Computed values

Compound & Symmetry & Case & Theory & Volume [Å³ per atom] & observed \\
\hline
Ta2O5 & Cmmm & - & PET-MAD-S 1.6+D3(BJ) (machine-learned potential) & 14 & Ta2O5 (Pmmm): volume 12.73 Å³/atom (diffraction) \\
LaY3In4S12 & Pm, #6 & - & r²SCAN & 22 & - \\
Na2ThAs2 & P-3m1, #164 & - & PBEsol+D4+SOC & 25 & - \\
CaTi2Ir3 & P4/mmm, #123 & - & r²SCAN & 17 & - \\
face-centered cubic Pt & - & - & EAM (force field) & 15 & volume 15.09 Å³/atom (diffraction) \\
SrLa2TiO6 & R-3, #148 & - & r²SCAN+rVV10 & 14 & - \\
Ge2Sn3Si2C & Amm2 & - & LDA & 22 & - \\
CaInO6I & P312, #149 & - & r²SCAN+D3(BJ)-ATM & 14 & - \\
Sr2PdPtSn6 & Amm2, #38 & - & GGA-PBEsol & 26 & - \\
Y3PdLi2 & P4/mmm, #123 & - & GGA-PBEsol & 23 & - \\
Zr3S2Se4 & R3, #146 & +1% uniaxial strain along [0001] & r²SCAN+D3(BJ) & 25 & - \\
Ru4CuPtAl6 & C2/m, #12 & - & r²SCAN & 13 & - \\
AgCuPS4 & I-4 & -3% biaxial strain in the (001) plane & r²SCAN & 21 & - \\
BaGaAlSe4 & P4/nbm, #125 & +0.75% biaxial strain in the (001) plane & r²SCAN & 30 & - \\
Na3BiS4 & I-42m, #121 & - & r²SCAN & 30 & - \\
FeCu2Al4 & I4/mmm, #139 & - & GGA-PBEsol & 14 & - \\
GaAl3P3Sb & Cm & -1% uniaxial strain along [010] & LDA & 22 & - \\
ordered Sn0.5Ge2.5Pb & R3m, #160 & - & r²SCAN & 29 & - \\
AgCuCdGeSe4 & I-4 & - & GGA-PBEsol & 24 & - \\
In3AlP2Sb2 & Pmm2 & - & vdW-DF-C09 & 29 & - \\
SrCu2Ga & R-3m, #166 & - & r²SCAN & 21 & volume 20.96 Å³/atom (diffraction) \\
Ru4Al3Sn & Pmmm, #47 & - & HISS+SOC & 14 & - \\
In4Sn2SeS & I-4 & - & HSE & 32 & - \\
ordered P2Se0.5S0.5 & P-1, #2 & - & rVV10 & 22 & - \\
MoNb2Si2 & P4/mbm, #127 & - & GGA-PBEsol & 15 & - \\
InAl2BP4 & R3m, #160 & at 4 GPa & mBEEF & 19 & - \\
Ge2SnN4 & R3m, #160 & - & GGA-PBEsol & 11 & - \\
MoZn2Ga & P4/mmm, #123 & - & r²SCAN & 14 & - \\
AuCu & Pmmn, #59 & - & GGA-PBEsol & 14 & AuCu (P4/mmm): volume 14.39 Å³/atom (diffraction) \\
TaFeCoSi & F-43m, #216 & - & r²SCAN & 12 & - \\
Ag2B2STe2Se & C2 & - & PET-MAD-S 1.6 (machine-learned potential) & 21 & - \\
Ca2CdIBr5 & Cm, #8 & +1.2% uniaxial strain along [010] & r²SCAN+D3(BJ) & 33 & - \\